DFT (PBEsol) gives the (111) surface of Au [Fm-3m] (21.2 Å film) an average distance from each atom to its closest neighbor of 2.900 Å, a distance between the top and bottom atomic planes of the slab of 19.00 Å and a minimum interatomic distance of 2.898 Å.

DFT (PBEsol) predicts that a neutral silicon vacancy (site 2 of 8) in GeSi2 [Cm, monoclinic] (supercell of 36 atoms) (remark: doubtful) has a cell spin magnetic moment of 0.446 Bohr magnetons and a largest local spin magnetic moment μ_spin of 0.116 Bohr magnetons.

PET-MAD-S 1.6 (machine-learned potential) predicts that a Ti3WC4(11-20) slab [R-3m, rhombohedral] (slab thickness = 6.1 Å) has a surface energy γ of 3.46 J m⁻².

LAK gives In substituting for Mg in Mg2GaAl3O8 [C2/m] (1 in 4) (remark: doubtful: it includes the strain energy of another functional's geometry) a substitution energy E_sub of 6.53 eV.

r2SCAN meta-GGA predicts that Bi substituting for Se in a sheet of HfNbSeSTe2 (1 in 6) has a density of states within about 0.4 eV of the Fermi energy of 0.432 states/eV per atom.

r2SCAN meta-GGA predicts that a neutral zinc vacancy in SnZnN2 [R3m, rhombohedral] (supercell size: 28 atoms, reference: pure elements) has a defect formation enthalpy ΔHf of 4.62 eV.

DFT-LDA predicts that TlAlSSe [R3m] has a mean atomic volume of 21.2 Å^3/atom.

DFT-LDA predicts that a neutral fluorine interstitial in ordered Sc0.5Al0.5N [R3m, rhombohedral] (supercell of 28 atoms) has a cell spin magnetic moment of 1 Bohr magnetons and a largest local spin magnetic moment μ_spin of 0.109 Bohr magnetons.

DFT (PBE) gives MgSnO2 [P4/nmm, tetragonal] a theoretical VBM–CBM gap of 1.93 eV.

DFT (PBEsol) gives the (100) surface of Cu2CdTiS4 [I-42m] (10.9 Å film) a CBM depth below vacuum of 5.55 eV.

DFT (PBEsol) predicts that ordered Hf0.5Ti0.5Si2 [Amm2, orthorhombic] has a density of states within about 0.2 eV of the Fermi energy of 0.241 states/eV per atom.

DFT (PBE) predicts that the (010) surface of In2GaAl2As5 [Cm] (8.4 Å film) has a VBM depth below vacuum of 5.11 eV.

PW91 gives a Ta2O5(010) slab [Cmmm, orthorhombic] (slab thickness = 13.0 Å) a theoretical VBM–CBM gap of 0.84 eV. Measurements on bulk Ta2O5 (Amm2) find a band gap of 4.0 eV (powder, diffuse reflectance).

DFT (PBEsol) gives Al5PSb2As2 [Cm, monoclinic] a mean atomic volume of 24.7 Å^3/atom.

DFT-LDA predicts that a hexagonal CdTe(10-10) slab [P63mc, hexagonal] (slab thickness = 11.8 Å) has a surface energy γ of 0.31 J m⁻².

DFT (PBEsol) gives a Sn2Au(111) slab [Fm-3m, cubic] (slab thickness = 3.9 Å) a theoretical VBM–CBM gap of 0.00 eV. In the lab, bulk Sn2Au (Pbca) shows a band gap of 0 eV (a metal, no gap).